Compound; Symmetry; System; experiment; Theory; Result
Hf2TiCN2; Imm2; (010) surface, 11.3 Å film; -; r2SCAN meta-GGA; density of states within about 0.2 eV of the Fermi level 0.348 states/eV per atom
SnGeS2Se2; #6; 2D sheet, 2 layers thick; -; HSE06@PBE; calculated band gap 0.87 eV
Li2PtSb; #216; -; -; GGA-PBEsol; "density of states within about 0.2 eV of the Fermi level 0.316 states/eV per atom; mean Fermi velocity 8.046 10⁵ m/s"
rock-salt lithium chloride; #225; (0 0 1) slab, film thickness 7.7 Å; -; GGA-PBE; electron affinity 1.29 eV
BaSeS3; #11; -; -; PBEsol+D3; hole mass (harmonic mean over directions) 0.589 m_e
Au2Ge2Te5; #164; (11-20) slab, film thickness 6.3 Å; -; PET-OMAD-S (machine-learned potential); surface energy 0.45 J/m2
LiP5; #33; -; volume = 18.74 Å³/atom (diffraction); MACE-MPA-0 (machine-learned potential); volume 19.0 Å³/atom
FeCoB2; #31; (1 0 0) slab, film thickness 9.0 Å; -; WC; calculated band gap 0.00 eV